Simulation summary

Formula; Space group; Case; Theory; Volume [Å³ per atom]; lab value
NbBiLi2O6; No. 148; -; PBE; 12.0; -
BST50 (BaSrTi2O6); No. 123; under uniaxial strain of -3% in the [001] direction; PBEsol; 12.1; -
hafnium orthosilicate (HfSiO4); No. 65; -; r2SCAN; 10.1; HfSiO4 (I41/amd): volume = 10.73 Å³/atom (diffraction)
NiCoW4; No. 166; at 3 GPa; PET-OMat-S (machine-learned potential); 15.7; -
AgAu3Mn4O12; No. 204; -; PBE+U; 11.2; -
Ir3Ge7; No. 229; under uniaxial strain of +0.5% in the [001] direction; r2SCAN; 16.6; -
CdB2HfO6; R-3; +0.8% biaxial strain in the (0001) plane; MACE-MPA-0 (machine-learned potential); 11.3; -
PtMnSb; No. 129; -; PBEsol; 19.7; PtMnSb (F-43m): volume = 19.96 Å³/atom (diffraction)
zincblende boron antimonide; -; -; CHGNet 0.3.0 (machine-learned potential); 18.4; -
Ta3NbC4; Cmmm; +3% uniaxial strain along [001]; PBE; 11.4; -
MoTiN2; No. 166; -; PET-OMAD-S (machine-learned potential); 9.6; -
Ge3Si; No. 187; under uniaxial strain of +1% in the [0001] direction; PBE; 23.2; -
EuOs4Sb12; Im-3; -; PBE; 24.7; -
InAl3YN5; No. 44; -; MACE-MPA-0 (machine-learned potential); 10.8; -
Ni3PtSi4; No. 146; -4.5% equibiaxial strain in (0001); PET-OMAD-S (machine-learned potential); 11.8; -
HfSSe; No. 156; under uniaxial strain of +0.75% in the [1-100] direction; PET-OMAD-S+D3(BJ) (machine-learned potential); 21.5; -
Al2NP; No. 156; -; PET-OMAD-S (machine-learned potential); 15.0; -
rhombohedral potassium niobium oxide; No. 160; -; PET-OMat-S (machine-learned potential); 13.7; KNbO3 (P4mm): volume = 12.98 Å³/atom (diffraction)
Zn3CdS4; No. 156; -0.75% equibiaxial strain in (10-10); PBE; 21.4; -
PtIr2CoSi4; Pm; -; LDA; 13.5; -
Al9MoTaTi; No. 42; -; PBEsol; 15.3; -
AlN; F-43m; -; PET-OMat-S+D3(BJ) (machine-learned potential); 10.4; AlN (P63mc): volume = 10.43 Å³/atom (diffraction)
MnNa5O4; No. 31; -; PBE+U; 14.1; -
ZrTiN2; P4/mmm; -; PET-OMat-S (machine-learned potential); 11.0; -